{"formula": "AgMg₂Pt", "sg": "P4/mmm", "xc": "PBEsol", "average volume per atom [Å^3/atom]": 16.6}
{"formula": "KNaSbH", "sg": "P3m1", "xc": "PBEsol", "average volume per atom [Å^3/atom]": 28.0}
{"formula": "A15 AuTa₃", "sg": "Pm-3n", "case": "under biaxial strain of -1% in the (001) plane", "xc": "TM", "average volume per atom [Å^3/atom]": 17.3, "lab value": "unstrained AuTa3 (Pm-3n): volume 17.78 Å³/atom (diffraction)"}
{"formula": "PbS₂Sn", "sg": "R-3m", "case": "under biaxial strain of +1.5% in the (0001) plane", "xc": "r2SCAN", "average volume per atom [Å^3/atom]": 26.0}